Calculated properties

Task: estimate the HSE06 result for InCdLiSe3 (Cm, no. 8) (+3% biaxial strain in the (010) plane, other dimensions held).
Answer: calculated Eg (direct) 1.854 eV, hole conductivity effective mass (directional harmonic mean) 0.483 m₀, E_strained − E_unstrained 11.84 meV per atom and mean in-plane stress σ∥ (positive = tensile) 2.173 GPa

Q: What does HSE06 give for Co2TiHfGe4 (P4mm, no. 99)?
A: The C33 is 218.4 GPa, the C44 is 100.5 GPa, the Poisson's ratio νH in the Hill approximation is 0.235, the isotropic aggregate VP is 5.492 km s⁻¹, the shear sound speed (polycrystalline) is 3.231 km s⁻¹ and the θD from elastic constants is 433.6 K.

Q: What does r2SCAN+SOC give for SrCuSb (P63/mmc)?
A: The E_f is -0.84 eV atom⁻¹.

Task: estimate the r2SCAN result for In2Au2Sb (P-3m1, no. 164) (-1% biaxial strain in the (0001) plane) (remark: doubtful).
Answer: density of electronic states g(E) within roughly 0.2 eV on either side of the Fermi level 0.353 states/eV per atom

Task: estimate the r2SCAN+rVV10 result for WSn2S4Se2 (P-1) (P-1 order).
Answer: E_f -0.54 eV atom⁻¹

Q: What does rVV10 give for AlNiPtRu (F-43m, no. 216)?
A: The lowest zone-center optical phonon frequency (negative if imaginary) is 131.1 cm⁻¹.

Task: estimate the PBEsol result for Hg2Pb3S4Se (R3m, no. 160).
Answer: E_f -0.35 eV atom⁻¹

Experiment gives VRu (Pm-3m) at ambient pressure a volume of 13.50 Å³/atom (diffraction).
Task: estimate the HISS result for B2 VRu (Pm-3m) (at 4 GPa).
Answer: average volume per atom 12.8 A^3/atom

When Se (P21/c) is measured, the volume is 28.47 Å³/atom (173 K, diffraction).
Q: What does MACE-MPA-0+D3(BJ) (machine-learned potential) give for Se (R-3m, no. 166)?
A: The average volume per atom is 24.6 A^3/atom.

Task: estimate the PBEsol result for CdAl2O4 (R3m).
Answer: me* 0.33 m₀

Task: estimate the PET-MAD-S 1.6 (machine-learned potential) result for CuSrSeF (P4/nmm, no. 129).
Answer: K0 66 GPa

Q: What does r2SCAN+D3(BJ) give for C2N2Se (Cmce, no. 64) (remark: without LO-TO splitting)?
A: The highest-frequency Γ mode without LO–TO splitting is 2259 cm⁻¹.

Task: estimate the PBEsol result for Pb2HgMgAs4 (I-4, no. 82).
Answer: average volume per atom 29.4 A^3/atom

Q: What does r2SCAN give for CrFe5Ga2 (I4/mmm) (remark: doubtful: it relaxed to a cell whose proportions differ from the given one's by over 8%)?
A: The density of electronic states g(E) within roughly 0.2 eV on either side of the Fermi level is 0.526 states/eV per atom, the spin polarization near the Fermi level is 7.95 %, the modulus of rigidity (Hill average) is 58.66 GPa, the Young's modulus E in the Hill approximation is 155.1 GPa, the C11 is 296.3 GPa and the C12 is 32.78 GPa.

Q: What does PBEsol give for CuH (P6_3mc, no. 186)?
A: The hole conductivity effective mass (directional harmonic mean) is 0.456 m₀.

Task: estimate the PBEsol result for PbIr2 (Pnma, no. 62) (on the lattice of Ir2Sn).
Answer: K0 287 GPa

Task: estimate the r2SCAN result for VSc2AsO8 (Amm2, no. 38) (+0.75% biaxial strain in the (001) plane).
Answer: median of the energy distribution of optical transitions 7.672 eV, E_strained − E_unstrained 0.741 meV per atom and mean in-plane stress σ∥ (positive = tensile) 1.450 GPa

Q: What does HSE06 give for SnFe2 (P-3m1, no. 164) (spins ferromagnetic)?
A: The magnetic moment per atom is 1.71 μB/atom.

Task: estimate the r2SCAN+rVV10 result for PtBaGe2 (R-3m, no. 166).
Answer: density of electronic states g(E) within roughly 0.2 eV on either side of the Fermi level 0.349 states/eV per atom and average Fermi velocity 6.414 10⁵ m/s

Task: estimate the r2SCAN result for ZrMn6GaSi5 (P-6m2).
Answer: magnetic moment per atom 0.95 μB/atom

Q: What does HSE06 give for VSn3Se3Te5 (P3m1, no. 156) (on the lattice of Mo3VSe3Te5)?
A: The largest local magnetic moment (spin contribution) is 1.382 μ_B.

Task: estimate the rVV10 result for C4H6N2O4 (P-1, no. 2) (at 1 GPa) (remark: doubtful).
Answer: me* 5.57 m₀

Task: estimate the LDA result for AgVZr2 (P4/mmm, no. 123).
Answer: average volume per atom 18.0 A^3/atom

Task: estimate the HSE06+D3(BJ) result for WNb2ReSe8 (Pmm2, no. 25).
Answer: calculated E_gap 0.00 eV

Task: estimate the r2SCAN result for GaYSc3N5 (Imm2, no. 44) (remark: doubtful).
Answer: me* 0.31 m₀

Task: estimate the MACE-MPA-0 (machine-learned potential) result for Ga4Ni2LuDy (Amm2, no. 38) (remark: not the ground state).
Answer: modulus of rigidity (Hill average) 47.29 GPa, Young's modulus E in the Hill approximation 121.2 GPa, Poisson's ratio νH in the Hill approximation 0.281, isotropic aggregate VP 4.150 km s⁻¹, shear sound speed (polycrystalline) 2.288 km s⁻¹ and θD from elastic constants 296.1 K

Q: What does PET-MAD-S 1.6 (machine-learned potential) give for BiNaKRb (P6_3mc, no. 186)?
A: The average volume per atom is 42.0 A^3/atom.

Task: estimate the PET-OMat-S (machine-learned potential) result for TiSc4AsTe2 (P2/m, no. 10) (remark: not the ground state; without LO-TO splitting).
Answer: highest-frequency Γ mode without LO–TO splitting 247 cm⁻¹

Q: What does PET-MAD-S 1.6 (machine-learned potential) give for Ba2SH2 (I4/mmm, no. 139)?
A: The modulus of rigidity (Hill average) is 20.82 GPa, the Young's modulus E in the Hill approximation is 53.28 GPa, the C11 is 87.35 GPa, the C12 is 10.79 GPa, the C13 is 21.09 GPa and the C33 is 82.28 GPa.

Q: What does PBEsol give for Ba3Cu4Sb4 (C2/m) (at 2 GPa)?
A: The density of electronic states g(E) within roughly 0.4 eV on either side of the Fermi level is 0.256 states/eV per atom.

Q: What does r2SCAN give for C4H6 (C2/m, no. 12) (-1.5% biaxial strain in the (001) plane)?
A: The calculated Eg (direct) is 5.281 eV.

Task: estimate the HSE06+D3(BJ) result for GeBi6Te10 (R-3m, no. 166) (-3.6% biaxial strain in the (0001) plane, other dimensions held).
Answer: calculated Eg (direct) 0.960 eV